Pt3Ir6ZrHf2 (space group C2/m), under biaxial strain of -1.5% in the (001) plane; r²SCAN; longest distance from Zr to its first shell of neighbours 2.826 Å; strain normal to the (001) plane 0.793 %
Al4GeO8 (space group C2/m), +2% uniaxial deformation along [100], cell otherwise fixed; HSE06; calculated band gap 5.81 eV
SnCoMn2 (space group F-43m); PBEsol+SOC; net moment 1.93 μB per atom [experiment: saturation moment per atom 0.745 μB (polycrystal, 5 K, SQUID)]
ZnCN2 (zinc cyanamide) (space group R-3m); vdW-DF-cx; mean electron mass 0.71 electron masses
BaSr3AsBiO (space group I4mm); SevenNet-l3i5 (machine-learned potential); bulk modulus 36 GPa
RhAgGeS4 (space group Imma); PBEsol (remark: doubtful); mean electronic relative permittivity 12.97; mean lattice thermal conductivity at 300 K 6.399 W/(m K); mean lattice thermal conductivity at 300 K with a single isotope of each element 6.469 W/(m K); long-wavelength refractive index (mean over directions) 3.602
Sn2Ir2Ba (space group I4/mmm); RPA@r2SCAN; energy of formation -0.46 eV per atom
ordered Mg0.25Zn0.75GeO3 (space group C2); rMS-RPBEl (remark: doubtful: it includes the strain energy of another functional's geometry); energy of mixing from MgGeO3 and ZnGeO3 in the C2/c structure -2.142 meV/atom
BaSr2O3 (space group Cmcm); LDA; energy of formation -2.99 eV per atom
CdCuLu (space group P63/mmc); PET-MAD-S 1.6 (machine-learned potential); bulk modulus 75 GPa
BaCdOS (space group P63mc); PBEsol; lowest optical phonon at the zone centre (negative if imaginary) 46.89 cm⁻¹; mean electronic relative permittivity 5.173; long-wavelength refractive index (mean over directions) 2.275; birefringence (extraordinary less ordinary index) -0.220
Bi2SnIn2 (space group C2/m), under biaxial strain of +1% in the (100) plane; r²SCAN (remark: without LO-TO splitting); top optical phonon 110 cm⁻¹
RhZrTa4 (space group P4/mmm); PBEsol+SOC; calculated band gap 0.00 eV
Ca2LaP2 (space group R-3m); HSE12; calculated band gap 0.00 eV
Bi2Na2O2SSe (space group P4mm), +1.5% uniaxial strain parallel to [001]; PBEsol; volume 19.0 Å³ per atom
ordered RbIn0.5Ga0.5H2 (space group Amm2); r2SCAN+D4 (remark: doubtful); hole mass (harmonic mean over directions) 0.269 m_e
Cu4PtIr3 (space group P4/mmm); PBEsol; lowest optical phonon at the zone centre (negative if imaginary) 52.29 cm⁻¹; resistivity from phonons at 300 K (in the basal plane) 16.16 μΩ cm; resistivity from phonons at 300 K (along c) 29.64 μΩ cm; electron-phonon coupling constant λ 0.585; electrons' mean free path at 300 K 3.503 nm
LaSr2NaSe4 (space group P2/m), under biaxial strain of -1% in the (001) plane; r²SCAN; volume 29.2 Å³ per atom
PdMn2Sc3 (space group P4/mmm); SevenNet-0 (machine-learned potential) (remark: doubtful: it relaxed to a cell whose proportions differ from the given one's by over 8%); bulk modulus 83 GPa
Sn3Mg2S3Se2 (space group R-3m); optB88-vdW; energy of formation -0.90 eV per atom
ordered Mg0.25Zn0.75Se0.75Te0.25 (space group Pmm2); r2SCAN+rVV10; calculated smallest direct gap 1.670 eV
face-centered cubic iridium; PBEsol; density of states within about 0.2 eV of the Fermi level 0.913 states/eV per atom; mean Fermi velocity 7.899 10⁵ m/s; Drude plasma energy (mean over directions) 10.74 eV; resistivity times mean free path, ρλ (mean over directions) 3.674 10⁻¹⁶ Ω m² [experiment: Ir (Fm-3m): product of resistivity and mean free path 3.8 10⁻¹⁶ Ω m² (film, 295 K, by Fuchs' model, Fuchs-Sondheimer fit of resistivity against thickness)]
Pd5CuTi2 (space group I4/mmm), under biaxial strain of -2.4% in the (001) plane; HSEsol; density of states within about 0.2 eV of the Fermi level 0.273 states/eV per atom; spin polarisation near the Fermi level 80.15 %; largest spin moment on one atom 0.597 μB; energy relative to the unstrained cell 13.47 meV/atom; mean in-plane stress, positive in tension -6.829 GPa
BaNaAs (space group F-43m); vdW-DF-C09; Poisson's ratio (Hill average) 0.351; longitudinal speed of sound in a polycrystal 3.288 km/s; transverse speed of sound in a polycrystal 1.575 km/s; elastic Debye temperature 162.9 K
Hg4CdS5 (space group R3m); PBEsol; energy of formation -0.29 eV per atom
B4N2PAs (space group R3m); SevenNet-l3i5 (machine-learned potential) (remark: doubtful: it relaxed to a cell whose proportions differ from the given one's by over 8%); shear modulus (Hill average) 96.90 GPa; Young's modulus (Hill average) 249.9 GPa; elastic constant C11 259.6 GPa; elastic constant C12 148.1 GPa; elastic constant C13 118.5 GPa; elastic constant C33 560.4 GPa
antiperovskite AlLu3C (space group Pm-3m); HSEsol (remark: without LO-TO splitting); top optical phonon 412 cm⁻¹
Mg4SSe2Te (space group C2/m); PBEsol; energy of formation -1.18 eV per atom
SrCO3 (strontium carbonate) (space group R3m); LDA (remark: doubtful: it includes the strain energy of another functional's geometry); energy of formation -2.58 eV per atom [experiment: SrCO3 (strontianite, Pnma): formation enthalpy -1218.7 kJ/mol (298 K)]
ordered CdS0.25Se0.5Te0.25 (space group P3m1); PET-OMat-S (machine-learned potential); elastic constant C44 13.60 GPa; Poisson's ratio (Hill average) 0.341; longitudinal speed of sound in a polycrystal 3.490 km/s; transverse speed of sound in a polycrystal 1.716 km/s; elastic Debye temperature 183.7 K
LN-type zinc metastannate, +0.75% uniaxial strain parallel to [0001]; PBEsol; energy relative to the unstrained cell 0.366 meV/atom; uniaxial stress, positive in tension 1.389 GPa
GaTi6Si (space group Pm-3); LDA; volume 14.9 Å³ per atom